Bulk modulus: calculated and measured

### CuCr2O4 (I41/amd)
| source | value | notes |
|---|---|---|
| r²SCAN+rVV10 | 187 GPa | calculated |
| DFT-HSE06 | 192 GPa | calculated |
| r²SCAN+U+rVV10 | 193 GPa | calculated |
| r²SCAN+U | 189 GPa | calculated |
| expt. | 152 GPa | powder, 300 K, diamond-cell X-ray diffraction in helium |

### body-centered cubic Na
| source | value | notes |
|---|---|---|
| DFT-r2SCAN | 7.71 GPa | calculated |
| DFT-PBEsol | 7.88 GPa | calculated |
| vdW-DF | 9.11 GPa | calculated |
| DFT-HSE06 | 7.61 GPa | calculated |
| RPA, on the r²SCAN structure | 7.98 GPa | calculated |
| expt. | 6.4 GPa | 298 K |
| expt. | 6.3 GPa | 293 K |
| expt. | 6.8 GPa | experimental value quoted from Kittel's table |
| expt. | 6.61 GPa | 299 K, adiabatic |

### KF (Pm-3m)
| source | value | notes |
|---|---|---|
| DFT-r2SCAN | 42.7 GPa | calculated |
| expt. | 37 GPa | 8-coordinate, high-pressure phase |

### cubic Sc2O3 (Ia-3)
| source | value | notes |
|---|---|---|
| DFT-PBEsol | 179 GPa | calculated |
| PBE0 | 184 GPa | calculated |
| DFT-HSE06 | 183 GPa | calculated |
| DFT-r2SCAN | 182 GPa | calculated |
| DFT-PBE | 167 GPa | calculated |
| expt. | 154 GPa | - |

### VI2 (P-3m1)
| source | value | notes |
|---|---|---|
| PET-OMat-S+D3(BJ) (machine-learned potential) | 23.26 GPa | calculated |
| DFT (LDA) | 24.31 GPa | calculated |
| PBE+D3(BJ) | 22.82 GPa | calculated |
| expt. | 27.4 GPa | - |

### pyrite CoS2
| source | value | notes |
|---|---|---|
| DFT-PBE | 118 GPa | calculated |
| DFT-PBEsol | 140 GPa | calculated |
| r²SCAN+D3 | 123 GPa | calculated |
| PBE0 | 84.9 GPa | calculated |
| DFT (LDA) | 165 GPa | calculated |
| expt. | 94 GPa | X-ray diffraction in a diamond anvil cell |

### H-phase Ti2CS
| source | value | notes |
|---|---|---|
| DFT-PBEsol | 197 GPa | calculated |
| DFT-r2SCAN | 189 GPa | calculated |
| RPA, on the r²SCAN structure | 183 GPa | calculated |
| DFT (LDA) | 209 GPa | calculated |
| DFT-PBE | 180 GPa | calculated |
| expt. | 191 GPa | powder, 298 K, high-pressure XRD |
| expt. | 140 GPa | hexagonal MAX phase, polycrystal, 298 K, sound velocities |

### orthorhombic perovskite NaOsO3
| source | value | notes |
|---|---|---|
| DFT-r2SCAN | 167 GPa | calculated |
| rVV10 | 154 GPa | calculated |
| DFT (LDA) | 170 GPa | calculated |
| DFT-PBE | 153 GPa | calculated |
| DFT-HSE06 | 171 GPa | calculated |
| expt. | 152 GPa | orthorhombic perovskite, synchrotron XRD compression to 41 GPa |

### CdIn2S4 (Fd-3m)
| source | value | notes |
|---|---|---|
| DFT-r2SCAN | 73.5 GPa | calculated |
| DFT-PBEsol | 72.49 GPa | calculated |
| PET-OMat-S (machine-learned potential) | 63.14 GPa | calculated |
| r²SCAN+rVV10 | 77 GPa | calculated |
| expt. | 78 GPa | powder, high-pressure X-ray diffraction |

### gamma′-Ni3Al (Pm-3m)
| source | value | notes |
|---|---|---|
| DFT-HSE06 | 181.5 GPa | calculated |
| DFT-r2SCAN | 203 GPa | calculated |
| DFT (LDA) | 222 GPa | calculated |
| DFT-PBEsol | 203.9 GPa | calculated |
| DFT-PBE | 180.4 GPa | calculated |
| expt. | 173.9 GPa | L1_2 |

### rock-salt LaSe
| source | value | notes |
|---|---|---|
| DFT (LDA) | 83.57 GPa | calculated |
| DFT-PBE | 69.38 GPa | calculated |
| CHGNet 0.3.0 (machine-learned potential) | 71.87 GPa | calculated |
| PET-OMAD-S (machine-learned potential) | 85.52 GPa | calculated |
| DFT-r2SCAN | 73.07 GPa | calculated |
| expt. | 74 GPa | - |

### natalyite (NaVSi2O6)
| source | value | notes |
|---|---|---|
| DFT-PBE | 111 GPa | calculated |
| DFT-HSE06 | 121 GPa | calculated |
| r²SCAN+D3 | 126 GPa | calculated |
| PBE0 | 121 GPa | calculated |
| r²SCAN+U | 126 GPa | calculated |
| expt. | 114.7 GPa | single crystal, single-crystal XRD in diamond-anvil cell to 11 GPa |